[DFT (PBEsol)] ordered Mg0.25Cd0.25Zn0.5Te (space group Cm), (001) biaxial strain, ε∥ = +1.5%, ε⊥ = 0: total energy per atom referenced to zero strain = 3.788 meV per atom, average in-plane stress (tensile positive) = 1.392 GPa
[LAK] HfZr2N3 (space group Cmcm): near-Fermi-level density of states (DOS, window half-width ≈ 0.4 eV) = 0.299 states/eV per atom
[CHGNet 0.3.0 (machine-learned potential)] Ga2AlP3 (space group P3m1), (0001) plane strained biaxially by +1%: frequency of the lowest Γ-point optical mode (negative values denote imaginary frequencies) = 44.05 cm⁻¹
[HSE06@PBE] SnGe4SeTe4 (space group Cm), -2% biaxial strain in the (010) plane (remark: doubtful: the k-points may have missed a band edge, or a crossing of bands): computed band gap Eg = 0.55 eV
[DFT (PBEsol)] ordered W0.5Mo0.5S2, 2D slab, both in-plane lattice constants changed by +2%: ⟨dNN⟩ = 2.407 Å, distance between the outermost atomic planes = 3.084 Å, shortest W–X distance (X in the first shell) = 2.403 Å, maximum first-shell bond length around tungsten = 2.411 Å
[DFT (LDA)] ScSb3Se4Te2 (space group R3m), (0001) plane strained biaxially by +0.5%: computed direct band gap = 0.469 eV
[r²SCAN+D3(BJ)] CrI2 (chromous iodide) (space group P21): total magnetic moment per atom = 0.00 Bohr magnetons per atom
[WC] NbMnN (space group I41md): near-Fermi-level density of states (DOS, window half-width ≈ 0.2 eV) = 0.576 states/eV per atom, max. atomic spin moment ms = 2.211 μB
[DFT (PBE)] WP2 (tungsten diphosphide) (space group Cmc21), (001) plane strained biaxially by +2.4%: near-Fermi-level density of states (DOS, window half-width ≈ 0.2 eV) = 0.218 states/eV per atom, total energy per atom referenced to zero strain = 20.08 meV per atom, average in-plane stress (tensile positive) = 8.698 GPa
[DFT (PBEsol)] BiNiO3 (bismuth nickel oxide) (space group R3c), (0001) plane strained biaxially by +0.8%: unit-cell edge length a = 5.467 Å, lattice parameter c = 12.96 Å, D_calc = 9.374 g/cm3, ⟨dNN⟩ = 2.029 Å, shortest Bi–X distance (X in the first shell) = 2.367 Å, maximum first-shell bond length around bismuth = 2.399 Å
[DFT (PBE)] BaPb2Ti3O9 (space group Cmmm): volume = 12.7 A^3/atom
[DFT (LDA)] hcp nickel: volume = 10.1 A^3/atom; vs observed: Ni (Fm-3m): volume = 10.94 Å³/atom (diffraction)
[vdW-DF-cx] Fe8Co7Ni (space group P4/mmm) (remark: doubtful: it includes the strain energy of another functional's geometry): enthalpy of formation = -0.01 eV per atom
[DFT (PBEsol)] Ca2MnCoO6 (space group P4/mmm): total magnetic moment per atom = 0.47 Bohr magnetons per atom
[vdW-DF-cx] HfAl (space group P-6m2), +1% uniaxial strain along [1-100]: near-Fermi-level density of states (DOS, window half-width ≈ 0.2 eV) = 1.087 states/eV per atom, mean carrier speed at the Fermi energy = 3.737 10⁵ m/s, total energy per atom referenced to zero strain = 0.329 meV per atom, tension-positive uniaxial stress = 0.614 GPa
[vdW-DF] ordered Cd0.25Zn0.75S0.75Se0.25 (space group P3m1): Debye temperature (elastic) = 269.0 K
[GW (G0W0@PBE)] ordered Ge0.5Si0.5O2 (space group P-421m): computed direct band gap = 5.493 eV
[PET-OMat-S+D3(BJ) (machine-learned potential)] BaMg2Sb2 (space group P-3m1): volume = 31.7 A^3/atom; vs observed: volume = 31.92 Å³/atom (diffraction)
[GW (G0W0@PBE)] HfZr3S8 (space group P-4m2): computed direct band gap = 1.504 eV
[MACE-MPA-0+D3(BJ) (machine-learned potential)] Sr2ZrO4 (space group Pbam), (010) biaxial strain, ε∥ = +1%, ε⊥ = 0: total energy per atom referenced to zero strain = 2.572 meV per atom, average in-plane stress (tensile positive) = 2.656 GPa
[DFT (PBE)] CuGaI4 (space group I-4), +2.25% biaxial strain in the (001) plane, other dimensions held: CBM effective mass = 0.81 mₑ
[DFT (PBE)] ordered PdSi0.25Ge0.75 (space group I4mm): near-Fermi-level density of states (DOS, window half-width ≈ 0.2 eV) = 0.257 states/eV per atom
[DFT (PBEsol)] ordered PbS0.25Se0.5Te0.25 (space group Pmmm): GH = 28.83 GPa, E_VRH = 73.16 GPa, Poisson's ratio νH in the Hill approximation = 0.269, speed of sound (longitudinal, polycrystalline) = 3.330 km s⁻¹, transverse acoustic velocity vT in polycrystalline form = 1.873 km s⁻¹, Debye temperature (elastic) = 202.0 K
[rev-vdW-DF2] scheelite strontium tungsten oxide (space group I41/a), under 7.5 GPa (remark: doubtful): hole effective mass (harmonic mean over directions) = 2.230 mₑ
[DFT (PBE)] HfTa3 (space group Cmmm), -1.5% strain applied along the [001] axis: near-Fermi-level density of states (DOS, window half-width ≈ 0.2 eV) = 1.477 states/eV per atom
[DFT (LDA)] Ga3B5N6P2 (space group P3m1) (remark: doubtful: it includes the strain energy of another functional's geometry): enthalpy of formation = 0.17 eV per atom
[vdW-DF-cx] MnSnTa2O8 (space group C2/m), ferromagnetically ordered: max. atomic spin moment ms = 4.497 μB
[DFT (PBE)] MnCoPtPd (space group Pmm2), -0.5% strain applied along the [100] axis: total magnetic moment per atom = 0.00 Bohr magnetons per atom
[CHGNet 0.3.0 (machine-learned potential)] rock-salt HfN (space group Fm-3m): compression modulus = 248 GPa; vs observed: bulk modulus = 260 GPa
[GFN1-xTB (tight binding)] Ga3AlSbAs3 (space group Pm): frequency of the lowest Γ-point optical mode (negative values denote imaginary frequencies) = 33.19 cm⁻¹
[PBE+D3] zinc-blende indium monoarsenide: volume = 29.1 A^3/atom; vs observed: volume = 27.79 Å³/atom (diffraction)
[SevenNet-0+D3(BJ) (machine-learned potential)] ordered InGa0.5Al0.5O3 (space group P-6m2): elastic stiffness c44 = 87.95 GPa, Poisson's ratio νH in the Hill approximation = 0.327, speed of sound (longitudinal, polycrystalline) = 6.709 km s⁻¹, transverse acoustic velocity vT in polycrystalline form = 3.399 km s⁻¹, Debye temperature (elastic) = 503.7 K